DFT results

formula	symmetry	system	functional	result	expt.
Na2TlNbO4	I-42m	+1% biaxial strain in the (110) plane	DD-RSH-CAM	calculated lowest direct bandgap 5.858 eV	-
NO2 (nitrogen dioxide)	P-1	at 4.5 GPa	r2SCAN+D3(BJ)	calculated lowest direct bandgap 2.449 eV	-
IrAsTe	Pca21	-	r²SCAN	calculated lowest direct bandgap 1.522 eV	-
Na2CaHfTe4	P2/m	+2% biaxial strain in the (010) plane, other dimensions held	r²SCAN	calculated lowest direct bandgap 0.555 eV	-
Cd5Be2STe6	Cm	-	HSE06	calculated lowest direct bandgap 1.804 eV	-
Na2AuGaF6	C2/m	-	HSE06	calculated lowest direct bandgap 4.724 eV	-
RaCaScSbO6	F-43m	-	RS-DDH	calculated lowest direct bandgap 5.902 eV	-
As2O3 (arsenic(III) oxide)	R3m	-3% uniaxial strain along [1-100]	SCAN+rVV10	calculated lowest direct bandgap 3.495 eV	unstrained As2O3 (monoclinic, P21/c): band gap 4.0 eV
wurtzite zinc telluride	P63mc	+2% uniaxial strain along [11-20], other dimensions held	GLLB-SC	calculated lowest direct bandgap 1.759 eV	ZnTe (P63mc): band gap 2.3 eV (nanostructure, micro-photoluminescence of single nanowires at room temperature)
MgLiCuSiSTe3	P1	-	HSE06	calculated lowest direct bandgap 2.070 eV; median optical transition energy 5.779 eV	-
BaPb4S5	Immm	-	sX-LDA	calculated lowest direct bandgap 1.290 eV	-
CsAcTe2	P63/mmc	-	GGA-PBEsol	calculated lowest direct bandgap 2.041 eV	-
Ca6SO2Br6	P-31m	on the lattice of Ca6SO2Cl6	DD-RSH-CAM	calculated lowest direct bandgap 6.045 eV	-
LiHSe (lithium hydrogen selenide)	Pmc21	-	HSE06@PBE	calculated lowest direct bandgap 3.583 eV	-
W3MoO12	I4mm	+2.4% uniaxial strain along [100], other dimensions held	TASK	calculated lowest direct bandgap 1.001 eV	-
MgBi4O8	P-1	-	r2SCANh	calculated lowest direct bandgap 2.007 eV; median optical transition energy 6.497 eV	-
InBiTa2O8	I-4	on the lattice of InBiV2O8	M06-SX	calculated lowest direct bandgap 5.070 eV	-
ordered GeSe0.75Te0.25	Pm	-	optPBE-vdW	calculated lowest direct bandgap 0.840 eV	-
RbKPb2Sb2	P3m1	-	M06-SX	calculated lowest direct bandgap 0.862 eV	-
CaCd5Se6	C2/m	-	r²SCAN	calculated lowest direct bandgap 0.942 eV	-
Sr3Ga3Ge2TaO14	P321	-	GGA-PBEsol	calculated lowest direct bandgap 3.598 eV	-
δ-gallium selenide	P63mc	-	HSE06+D3(BJ)	calculated lowest direct bandgap 1.874 eV	GaSe (P63mc): band gap 2.3 eV (film, 3 layers, 77 K, scanning tunnelling spectroscopy)
ZnAl2GeN4	I-42m	-	r²SCAN	calculated lowest direct bandgap 3.413 eV	-
LaHgSbS	R-3m	-3.6% biaxial strain in the (0001) plane	HSE06	calculated lowest direct bandgap 0.426 eV	-